First-principles data

crystal; symmetry; case; method; remark; result; measured
MgAuSb; -; (110) film, about 11 Å thick (on the ordered crystal's own axes); GGA-PBEsol; -; "lattice constant a 4.564 Å; b-axis length 6.455 Å; mean nearest-neighbor separation 2.737 Å; vertical distance between the top and bottom atoms 9.479 Å"; -
ScZr₂Zn₅; I4/mmm, no. 139; (100) face, 4.4 Å slab; r²SCAN; -; E_vac − EF 4.0 eV; -
Pd₈Zn₂As; Immm, no. 71; -; GGA-PBEsol; -; near-Fermi-level density of states (DOS, window half-width ≈ 0.4 eV) 0.483 states/eV per atom; -
Cs₂TlSb; Imm2, no. 44; (100) face, 9.2 Å slab; WC; -; specific surface energy 0.3 J/m^2; -
YbCoIn₅; P4/mmm, no. 123; neutral In vacancy (11-fold site), 28-atom cell, chemical potentials of the pure elements; HSE; doubtful: it includes the strain energy of another functional's geometry; formation energy 1.3 eV; -
In₇P₂As₄Sb; Cm, no. 8; Pb incorporated on the In sublattice (site 7 of 7), 1 out of 21; HSE; -; calculated E_LUMO − E_HOMO 0.000 eV; -
YScN₂; I4₁/amd, no. 141; (001) face, 7.0 Å slab; GGA-PBEsol; -; CBM depth below vacuum 3.1 eV; -
Fr₂AsOF₅; I4mm, no. 107; neutral F vacancy (site 1 of 2), supercell size: 36 atoms; r²SCAN; -; "M_tot per cell 1 Bohr magnetons; maximum local spin moment 0.149 Bohr magnetons"; -
CsSrBiBr₆; P312, no. 149; (11-20) face, 15.3 Å slab; HISS; -; CBM depth below vacuum 3.5 eV; -
SnSiGe2; P-4m2; Ga substituting for Si (site 1 of 2), 1 in 8; SevenNet-0 (machine-learned potential); -; energy of substitution -0.1 eV; -
germanium diarsenide (GeAs₂); Pbam, no. 55; 2D sheet, 1 ML; HSEsol; -; ionization energy 5.6 eV; -
TaRhCu₄; F-43m, no. 216; -; r²SCAN+rVV10; -; volume per atom 12 A^3/atom; -
La₂Cu₂O₅; Pbam, no. 55; Nb incorporated on the La sublattice, 1 out of 8; r²SCAN; -; energy of substitution 2.4 eV; -
PtCo3Al4; Im-3m; -; GGA-PBEsol; -; "optical reflectance for 589 nm light 40.01 %; real refractive index (589 nm) 2.582; k at 589 nm 2.094; real refractive index (193 nm) 2.328; k at 193 nm 2.307"; -
yttrium fluoroselenide (YSeF); P4/nmm, no. 129; -; GGA-PBEsol; -; electron effective mass m* 0.38 m_e; -
Ti6AlAs2; P31m; neutral Al-on-As antisite, 27-atom cell, from the pure elements; optB88-vdW; doubtful: it includes the strain energy of another functional's geometry; formation energy 2.1 eV; -
CsAgBr₂; -; (100) surface slab, thickness of about 10 Å, with substitution of the outermost Ag by Au; GGA-PBEsol; -; CBM depth below vacuum 3.3 eV; -
Mg₂RuGa; P6₃/mmc, no. 194; (10-10) face, 7.5 Å slab; r²SCAN; -; near-Fermi-level density of states (DOS, window half-width ≈ 0.2 eV) 0.434 states/eV per atom; -
Ba₃OS₂; P-3m1, no. 164; neutral O interstitial, 24-atom cell, chemical potentials of the pure elements; SevenNet-0 (machine-learned potential); -; formation energy -0.7 eV; -
Ti₃Se₄; C2/m, no. 12; (010) face, 8.7 Å slab; HSE; -; E_vac − EF 4.5 eV; -
Cu2AsSe2S; Cmc21; (010) surface, 11.0 Å film; GGA-PBEsol; -; E_vac − EF 5.4 eV; -
YIrZn; Cmcm, no. 63; Pd incorporated on the Ir sublattice, 1 out of 12; r²SCAN; -; energy of substitution -0.2 eV; -
Cs₂SbOF₅; I4mm, no. 107; (100) face, 9.5 Å slab; PBEsol+D3(BJ); -; ionization energy 5.7 eV; -
Ni₂AuIn₄; R-3m, no. 166; (10-11) face, 3.6 Å slab; GGA-PBEsol; -; specific surface energy 0.9 J/m^2; -
Co5NiCu2; Pmm2; Mn substituting for Co (next to 8 Co and 4 Cu), 1 in 20; GGA-PBEsol; -; "lattice constant a 2.475 Å; b-axis length 8.100 Å; unit-cell edge length c 4.260 Å; average bond length at the dopant site (12 nearest neighbors) 2.478 Å; ΔV/V (per-atom volumes) 0.564 %"; -
BaB₂HfO₆; R-3, no. 148; Sc incorporated on the Hf sublattice, 1 out of 4; mBEEF; -; "M_tot per cell 0.999 Bohr magnetons; maximum local spin moment 0.079 Bohr magnetons"; -
CaAg2GeF8; Cmmm; (010) surface, 7.6 Å film; MS-B86bl; -; CBM depth below vacuum 3.8 eV; -
In₆AlP₇; C2, no. 5; -; HSE; -; "calculated widest band gap in the vicinity of the Fermi level 1.716 eV; calculated E_LUMO − E_HOMO 1.716 eV"; -
Mg3N2; P63/mmc; (10-10) surface, 9.0 Å film; HSE; -; calculated minimum vertical band gap 1.245 eV; bulk Mg3N2 (Ia-3): band gap = 2.8 eV
La2Ta2O5Se2; I4/mmm; -; HSE; doubtful: it includes the strain energy of another functional's geometry; ΔHf -2.7 eV per atom; -
ZrIrSi; Pnma, no. 62; (100) face, 9.8 Å slab; HISS+SOC; -; near-Fermi-level density of states (DOS, window half-width ≈ 0.2 eV) 0.278 states/eV per atom; -
Zr8Cu; I4/mmm; (001) surface, 4.2 Å film; vdW-DF3-opt2; -; near-Fermi-level density of states (DOS, window half-width ≈ 0.2 eV) 1.136 states/eV per atom; -